Compound, Space group, Case, Method, Remark, Result, measured
Cs2KNiF6, Fm-3m, -, PBE+U, -, lattice constant a 9.112 Å, a = 8.93 Å (powder)
Li2CuCl3, P-3m1, -, GGA-PBEsol, -, lattice constant a 3.586 Å; lattice constant c 8.630 Å; density 3.176 g/cm³; mean distance to the nearest neighbour 2.513 Å; shortest distance from Cu to its first shell of neighbours 2.499 Å; longest distance from Cu to its first shell of neighbours 2.499 Å, -
SrCeCuO4, I4mm, 10 GPa, GGA-PBE, -, lattice constant a 3.688 Å; lattice constant c 12.75 Å; density 6.801 g/cm³; mean distance to the nearest neighbour 2.057 Å; shortest distance from O to its first shell of neighbours 1.852 Å; longest distance from O to its first shell of neighbours 2.349 Å, -
Fe, Fm-3m, -, GGA-PBEsol, doubtful, lattice constant a 3.404 Å; density 9.400 g/cm³; mean distance to the nearest neighbour 2.407 Å; shortest distance from Fe to its first shell of neighbours 2.407 Å; longest distance from Fe to its first shell of neighbours 2.407 Å, "a = 3.59 Å (γ, fcc); Fe (α bcc, Im-3m): density = 7.9 g/cm³"
AgCuIn4, I422, +2% strain applied along the [001] axis, r²SCAN, -, lattice constant a 6.782 Å; lattice constant c 5.489 Å; density 8.297 g/cm³; mean distance to the nearest neighbour 2.847 Å; shortest distance from Cu to its first shell of neighbours 2.744 Å; longest distance from Cu to its first shell of neighbours 2.898 Å, -
NaMnMo2O8, C2/c, -, PBE+U, -, lattice constant a 9.736 Å; lattice constant b 11.94 Å; lattice constant c 5.013 Å; β of the conventional cell 92.50 °, -
Na4Cr4PAs3, Pmm2, -, GGA-PBEsol, -, lattice constant a 4.039 Å; lattice constant b 8.080 Å; lattice constant c 6.773 Å; density 4.174 g/cm³; mean distance to the nearest neighbour 2.596 Å; shortest distance from Na to its first shell of neighbours 3.027 Å, -
alpha-FePO4, -, -, GGA-PBE, not the ground state, lattice constant a 5.200 Å; lattice constant c 11.50 Å; density 2.790 g/cm³; mean distance to the nearest neighbour 1.602 Å, "a = 5.051, c = 11.27 Å (low-quartz), density = 3.02 g/cm³ (α, trigonal)"